Calculated properties

formula, space group, case, method, remark, result, measured
Sc7P3, P6_3mc, -, rev-vdW-DF2, -, theoretical energy band gap 0.00 eV, -
Sr2In6Si, P-3m1, -, HSE06, doubtful: it includes the strain energy of another functional's geometry, formation energy from the elements -0.26 eV per atom, -
Nb2RuAl3, P6_3/mmc, -, PBEsol, -, unit cell dimension a 5.162 Å; c 7.929 Å; ρ 6.676 g/cm³; mean nearest-neighbour distance 2.605 Å, -
CsErSe2, R-3m, -, HSE06, -, net spin moment 0.75 μB per atom, -
Cu2CdGeTe4, Ama2, -, SOGGA11, -, density of states within about 0.4 eV of the Fermi energy 0.402 states/eV per atom, -
Hf6PtAl2, P-62m, -, r2SCAN, -, reflectance (589 nm) 49.09 %; refractive index n (λ = 589 nm) 3.790; extinction coefficient at 589 nm 2.615; refractive index n (λ = 193 nm) 1.618, -
Bi2Te3, P-3m1, +1% equibiaxial strain in (0001), HSE06+D3, -, theoretical energy band gap 1.02 eV, "unstrained Bi2Te3 (rhombohedral, R-3m): band gap = 0.14 eV (ceramic, 300 K, FTIR optical absorption)"
InTe, Fm-3m, at 1.5 gigapascals, HSE06, -, theoretical energy band gap 0.00 eV, "InTe (tetragonal TlSe-type, I4/mcm) at ambient pressure: band gap = 0.4 eV (77 K, scanning tunnelling spectroscopy)"
ZnFe2O4, I4_1/amd, -, HSE06, -, net spin moment 0.00 μB per atom, -
C6H16O14, P-1, at 4 GPa, HSE06+D3, -, theoretical minimum direct band gap 7.501 eV, -
MoFe4Au, F-43m, +1% equibiaxial strain in (001), TM, doubtful, net spin moment 1.10 μB per atom, -
MoNi9Bi2, P4/mmm, -, MACE-MPA-0 (machine-learned potential), -, lowest Γ-point phonon frequency excluding acoustic modes (imaginary reported as negative) 55.69 cm-1, -
NaAuC2, P4/mmm, -1% equibiaxial strain in (001), r2SCAN, -, strain energy Es 0.686 meV per atom; average in-plane stress (σxx + σyy)/2 (tensile > 0) -0.621 GPa, -
GeZr3O8, P-4m2, -, MACE-MPA-0 (machine-learned potential), -, lowest Γ-point phonon frequency excluding acoustic modes (imaginary reported as negative) -136.7 cm-1, -
X2 phase Y2SiO5, -, +2% equibiaxial strain in (001), SevenNet-l3i5 (machine-learned potential), -, volume 14.2 A^3/atom, unstrained Y2SiO5 (C2/c): volume = 13.32 Å³/atom (diffraction)
ZrCdMg2, P4/mmm, -, HSE12+SOC, -, density of states within about 0.2 eV of the Fermi energy 0.475 states/eV per atom; mean carrier speed at the Fermi energy 5.757 10⁵ m/s, -
SmSF, P4/nmm, -, PBEsol+SOC, -, density of states within about 0.2 eV of the Fermi energy 2.530 states/eV per atom; largest atomic spin magnetic moment 5.072 Bohr magnetons; max. abs. orbital moment on a single atom 2.191 Bohr magnetons, -
Co3RuNi4Si4, P-1, -, HSE06, -, density of states within about 0.4 eV of the Fermi energy 0.494 states/eV per atom, -
PtLi7, Fm-3m, +1% equibiaxial strain in (001), LDA, -, volume 14.7 A^3/atom, -
KSbF6, R-3, constrained to the KUF6 lattice, HISS, without LO-TO splitting, highest optical phonon frequency at Γ 667 cm-1, -
TeP2O6F2, P-3, -, SevenNet-l3i5+D3(BJ) (machine-learned potential), -, lowest Γ-point phonon frequency excluding acoustic modes (imaginary reported as negative) -42.91 cm-1, -
quaternary Heusler MnFeCoGa, F-43m, "+1.5% biaxial strain in (001), no Poisson relaxation", r2SCAN, -, net spin moment 1.80 μB per atom, "unstrained MnFeCoGa (F-43m): saturation moment per atom = 0.8025 μB (5 K, SQUID magnetometry)"
ScMn2, Fd-3m, -, HISS, doubtful, largest atomic spin magnetic moment 4.343 Bohr magnetons; Poisson's ratio (Voigt–Reuss–Hill average) 0.088; longitudinal sound velocity vl (polycrystalline) 4.450 km/s; transverse wave speed cT in a polycrystalline solid 2.992 km/s; Debye temperature ΘD from the average sound velocity 353.0 K, -
RhTi7, Fm-3m, -, vdW-DF2, "doubtful: the average over energy may be far from the value at the Fermi level itself, and can even change the other way", density of states within about 0.2 eV of the Fermi energy 1.784 states/eV per atom, -